Calculated properties

RbLiTa2O6 [No. 25], constrained to the KLiTa2O6 lattice
functional: PBE
calculated Eg: 2.18 eV

BaAl2HfO6 [No. 155]
functional: PBEsol
remark: without LO-TO splitting
ω_max(Γ): 751 1/cm

TmCoAs [No. 194]
functional: PBE
atomic volume: 17.7 A^3/atom

SrRuO3 [No. 221], constrained to the SrNbO3 lattice
functional: r2SCAN+rVV10
total magnetic moment per atom: 0.50 μB per atom
measured: unstrained SrRuO3 (orthorhombic distorted perovskite (GdFeO3 type), Pnma): saturation moment per atom = 0.28 μB (high-field magnetization)

GeSi5N8 [No. 6], (001) plane strained biaxially by -2.4%, remaining dimensions unchanged
functional: HSE06@PBE
calculated lowest direct bandgap: 5.980 eV

HfSiC2 [No. 156]
functional: PET-MAD-S 1.6 (machine-learned potential)
E_f: -0.22 eV per atom

TaNbN2 [No. 187]
functional: optB88-vdW
atomic volume: 11.0 A^3/atom

ferroelectric orthorhombic HfO2, +2% [100] uniaxial strain
functional: PBE
longest O bond length in the first coordination shell: 2.335 Å
average transverse strain: -0.363 %

Pb5Se3Te2 [No. 12], -2.4% isotropic strain within the (0001) plane
functional: PBEsol
calculated Eg: 0.00 eV

MnNiF4 [No. 65], -2.4% [100] uniaxial strain
functional: PBEsol
longest Ni bond length in the first coordination shell: 2.028 Å
average transverse strain: 0.496 %

Cu2PF [No. 115]
functional: revPBE
E_f: -0.41 eV per atom

HFeSe2 [No. 58], +2.4% isotropic strain within the (001) plane
functional: PET-OMat-S (machine-learned potential)
atomic volume: 14.6 A^3/atom

Rb2Cu2Ti2PN3 [No. 42]
functional: PBEsol
unit-cell parameter a: 7.332 Å
b lattice parameter: 7.345 Å
lattice parameter c: 13.58 Å
mass per unit volume: 4.238 g cm⁻³
nearest-neighbor distance averaged over all atoms: 2.196 Å

cubic ZrN, -1.2% isotropic strain within the (001) plane
functional: rSCAN
calculated Eg: 0.00 eV
measured: unstrained ZrN (Fm-3m): band gap = 0 eV (a metal, no gap)

YScO3 [No. 156]
functional: PBE
mass per unit volume: 4.794 g cm⁻³
nearest-neighbor distance averaged over all atoms: 2.172 Å
unit-cell parameter a: 3.543 Å
lattice parameter c: 5.794 Å
average distance from the Sc site to its 7 nearest neighbors: 2.298 Å
measured: YScO3 (perovskite, Pnma): density = 4.931 g/cm³ (from unit-cell volume)

Cu4PAs [No. 99]
functional: PBEsol
mean density of states in a window of roughly ±0.2 eV centred on EF: 0.324 states/eV per atom

Pb2TiCrO6 [No. 123]
functional: SevenNet-0 (machine-learned potential)
remark: without LO-TO splitting
ω_max(Γ): 449 1/cm

HfSSe [No. 156]
functional: PBE0
calculated lowest direct bandgap: 3.165 eV

PbFe2TiO6 [No. 146]
functional: MACE-MPA-0 (machine-learned potential)
remark: without LO-TO splitting
ω_max(Γ): 623 1/cm

Cd2Zn3SeTe4 [No. 160], -2.4% [1-100] uniaxial strain
functional: PBEsol
hole effective mass (harmonic mean over directions): 0.213 m_e
strain-induced change in total energy: 2.987 meV atom⁻¹
longitudinal stress in uniaxial tension (+) or compression (−): -1.282 GPa

cubic GeSe, at p = 2 GPa
functional: r²SCAN
unit-cell parameter a: 5.561 Å
mass per unit volume: 5.854 g cm⁻³
nearest-neighbor distance averaged over all atoms: 2.781 Å
minimum Ge–neighbor distance d_min: 2.781 Å
measured: GeSe (Pnma) at ambient pressure: density = 5.6 g/cm³; GeSe (high-temperature cubic B1, Fm-3m) at ambient pressure: a = 5.73 Å

KAuSeO6 [No. 149]
functional: MS2
remark: doubtful
electron effective mass m*: 3.04 m_e

rutile-type ZrO2 [P42/mnm]
functional: PBE
calculated Eg: 3.58 eV
measured: ZrO2 (phase not stated): band gap = 5.8 eV (gate oxide)

Zn2Mn3O5 [I4/mmm]
functional: PBEsol
total magnetic moment per atom: 1.40 μB per atom

Cr2OSeI2 [No. 25], constrained to the Cr2OSI2 lattice
functional: r2SCAN+rVV10
total magnetic moment per atom: 1.00 μB per atom

SiO2 [P6222], -2.4% biaxial strain in the (10-10) plane
functional: HSE06@PBE
calculated Eg: 7.40 eV
measured: unstrained SiO2 (amorphous, fused silica): band gap = 9.0 eV (298 K)

wurtzite SiGe [P63mc], +2.4% uniaxial strain along [11-20]
functional: PET-OMAD-S (machine-learned potential)
wavenumber of the lowest-lying optical phonon at the Brillouin zone centre (negative if imaginary): 67.86 1/cm

TmLi2In [Fm-3m], on the lattice of TmAu2In
functional: PBEsol
bulk modulus B: 34 GPa

CsFeS2 [No. 71], (001) plane strained biaxially by +3%, remaining dimensions unchanged
functional: PBE
maximum local spin moment: 2.905 μ_B
strain-induced change in total energy: 7.940 meV atom⁻¹
direction-averaged in-plane stress σip (positive for tension): 1.232 GPa

AlPO4 [No. 82]
functional: WC
hole effective mass (harmonic mean over directions): 4.232 m_e

WO3 [No. 113], +2.4% isotropic strain within the (001) plane
functional: r²SCAN
strain perpendicular to the (001) plane: -3.471 %

defect chalcopyrite ZnGa2Se4
functional: PBEsol
atomic volume: 23.5 A^3/atom